First-principles data

With DFT (PBEsol), we obtain for TiGeSiO₆ (No. 3) ([010] axis strained by -3%, remaining dimensions unchanged) a calculated bandgap energy of 4.44 eV.
Calculations on Ge3Si2C3 (Pm) with PBE+D3 (remark: doubtful: it includes the strain energy of another functional's geometry) yield an E_f of 0.43 eV atom⁻¹.
Calculations on Ba5Fe2SbO10 (I4/mmm) with PBE+U yield a maximum atom-resolved spin moment of 4.130 μ_B.
Calculations on SiGeO4 (I41md) with MACE-MPA-0 (machine-learned potential) yield a V/N of 8.9 Å^3/atom.
With HSE03, we obtain for CuSbBr₄ (No. 10) (at 4 GPa) a calculated bandgap energy of 1.34 eV.
With MACE-MPA-0 (machine-learned potential), we obtain for Ti₂CS MAX phase a V/N of 12.6 Å^3/atom. Experiment gives it a volume of 12.49 Å³/atom (diffraction).
With HSE06@PBE, we obtain for LuBiAl2O6 (R3) (+2.4% biaxial strain in the (0001) plane) a calculated lowest direct band-gap energy E_dir of 4.033 eV.
With DFT-LDA, we obtain for NbTaLi₈K₂O₁₀ (No. 1) (biaxial ε∥ = -0.8%, (010) plane) a length of lattice vector a of 5.651 Å, a cell length b of 5.803 Å, a lattice parameter c of 7.947 Å, a theoretical density of 4.213 g/cm^3, a nearest-neighbor distance averaged over all atoms of 1.948 Å and a distance from tantalum to the closest atom in its first coordination shell of 1.876 Å.
Calculations on a nanosheet of HfSe₂ with PW91 yield an electron affinity χ of 5.00 eV.
With DFT (PBEsol), we obtain for SnTiBa₂O₆ (No. 123) (biaxially strained by -2.25% in the (110) plane, cell otherwise fixed) a calculated bandgap energy of 1.90 eV.
With r2SCAN meta-GGA, we obtain for Ti₂CaBaO₆ (No. 123) (lattice parameters set to BaCaHf₂O₆ values) a nearest-neighbor distance averaged over all atoms of 2.202 Å and a mean Ti-site bond distance (CN = 6) of 2.058 Å.
With GLLB-SC, we obtain for AlInO₃ (No. 161) (biaxial ε∥ = +1%, (0001) plane) a calculated bandgap energy of 4.52 eV.